First-principles data

BaCuAs2 [Cmcm] was studied in r2SCAN+rVV10, where its bulk modulus K equals 66 GPa. alpha-strontium cyanamide was studied in the study of doping limits (r2SCAN, against HSE06's band edges), where its E_F − E_V at the p-type doping limit equals 1.36 eV. GeNiO4Zn [P4122, tetragonal] was studied in r2SCAN+U (on a learned potential's structures, which DFT didn't relax again where its forces were small, with any size correction from that potential's own relaxations), where its 3D O vacancy migration barrier equals 1.58 eV. PdY [Cmcm, orthorhombic] was studied in r2SCAN, where its net magnetic moment μ equals 0.00 μ_B/atom. Within r2SCAN, a dilute Ge solute in HfTi5N5 [C2/m] is found to have a solution energy of Ge relative to its pure element of 3.24 eV, a heat of solution of germanium at its solubility limit of 4.58 eV and a Ge-induced volume change per dopant atom of 13.4 Å3. Within r2SCAN+rVV10, the (101) surface plane of chalcopyrite copper indium telluride is found to have a surface energy σ of 0.53 J m⁻². Within r2SCAN, Cd2Ga2O5 [Pbca, orthorhombic] is found to have a net magnetic moment μ of 0.00 μ_B/atom. calcium orthostannate [Pbam, orthorhombic] was studied in r2SCANh, where its computed minimum direct energy gap equals 4.43 eV, its theoretical density equals 4.82 g/cm3 and its E_hull (compound itself excluded from the hull) equals -24 meV per atom. When Ca2SnO4 (Pbam) is measured, the band gap is 5.05 eV. BiS4Sc8 [I4/m, tetragonal] was studied in r2SCAN+rVV10, where its theoretical density equals 4.31 g/cm3, its E_hull (compound itself excluded from the hull) equals 119 meV per atom, its cohesive energy (E_coh) equals 5.11 eV/atom and its D(E_F) equals 0.48 per eV per atom. Within r2SCAN0, Al15O48SiY16 [P-1, triclinic] is found to have a V/N of 9.9 Å^3/atom. Within r2SCAN, RhNb31N32 [Pm-3m] is found to have a net magnetic moment μ of 0.00 μ_B/atom. Sb3Y3Zr2 [P63/mcm, hexagonal] was studied in r2SCAN+rVV10, where its V/N equals 25.0 Å^3/atom. Within r2SCAN, Ca2LaNSn [P4/mmm, tetragonal] is found to have a net magnetic moment μ of 0.00 μ_B/atom. The (110) surface plane of Co23Hf6 [Fm-3m, cubic] was studied in RPBE, where its RPBE adsorption energy of N equals -2.30 eV. Within r2SCAN, the (11-1) surface plane of Cd2Mg2Se3Te [C2, monoclinic] is found to have a surface energy σ of 0.40 J m⁻². Within r2SCAN, Ge2NaO6Sc pyroxene is found to have a theoretical density of 4.13 g/cm3, an E_hull (compound itself excluded from the hull) of -29 meV per atom and a cohesive energy (E_coh) of 5.42 eV/atom. Within r2SCAN, a dilute Mo solute in Hf3N4Ti [R-3m, rhombohedral] is found to have a solution energy of Mo relative to its pure element of 0.59 eV, a heat of solution of molybdenum at its solubility limit of 0.74 eV and a Mo-induced volume change per dopant atom of -2.1 Å3. Within r2SCAN, CoFe2 [Cmcm, orthorhombic] is found to have a maximum local moment m_max of 3.00 Bohr magnetons, a saturation magnetisation μ_0M_s of 2.49 T, a magnitude of the spin polarisation P at the Fermi energy of 24 % and a magnetic energy difference ΔE = E_other − E_FM (lowest-energy other order) of 174 meV per magnetic atom. As measured, CoFe2 (phase not stated) has a saturation magnetisation of 2.43 T (298 K, saturation induction, approximate composition). Within r2SCAN, Mn3Pt [P-4m2, tetragonal] is found to have a maximum local moment m_max of 3.86 Bohr magnetons, a saturation magnetisation μ_0M_s of 0.00 T, a magnitude of the spin polarisation P at the Fermi energy of 0.00 % and a magnetic energy difference ΔE = E_other − E_FM (lowest-energy other order) of -234 meV per magnetic atom. Experiment gives Mn3Pt (phase not stated) an ordered moment of 3 μB (for Mn, triangular structure, neutron diffraction). Within r2SCAN, the (21-31) surface plane of Ir3Ni2Sr [P6/mmm, hexagonal] (no spin) is found to have a work function Φ of 4.13 eV. Within r2SCANh, Al31C16InS8Se8 [P1, triclinic] is found to have an E_f of -0.64 eV/atom. Within an optimally tuned hybrid (PBE-based, with a spin-orbit correction), MgZnTe2 [P-4m2] is found to have an excess of the minimum direct energy gap over E_g as predicted by the optimally tuned hybrid of 0.00 eV. Within derived from HSE06, and from the study of doping limits (r2SCAN, against HSE06's band edges), In3Al5O12 [Ia-3d] is found to have an energy difference between the n-type and p-type doping limits of 3.55 eV. Within PBEsol, HfNi2Si [Pnma, orthorhombic] is found to have a net magnetic moment μ of 0.00 μ_B/atom. Within r2SCAN, In3AlP4 [P-43m] is found to have a V/N of 24.3 Å^3/atom. Within HSEsol, ZrO2 [Pca21] is found to have a V/N of 11.1 Å^3/atom. Measurements on it find a volume of 11.28 Å³/atom (diffraction). epsilon-Cu3Sb [Pmmn] was studied in PBEsol, where its E_f equals 0.07 eV/atom. When Cu3Sb (phase not stated) is measured, the formation enthalpy is -2.5 kcal/mol, or -0.0271 eV/atom (298 K). CuF5Mg [C2/c, monoclinic] was studied in r2SCAN, where its V/N equals 11.6 Å^3/atom. Within r2SCANh, HgMgS2 [P-4m2, tetragonal] is found to have an E_f of -0.95 eV/atom. Within HSE06, CdNZr2 [P63/mmc, hexagonal] is found to have a computed band gap E_g of 0.00 eV. The (001) surface plane of BiGa2La5 [I4/mcm, tetragonal] was studied in RPBE (remark: on (001), with the saddle 2.02 eV below the gas), where its dissociative adsorption barrier of gas-phase CO2 (RPBE) equals 0.00 eV. Se4SnSrZn [Ama2, orthorhombic] was studied in HSE06, where its computed band gap E_g equals 2.68 eV. As measured, Se4SnSrZn (orthorhombic) has a band gap of 1.82 eV.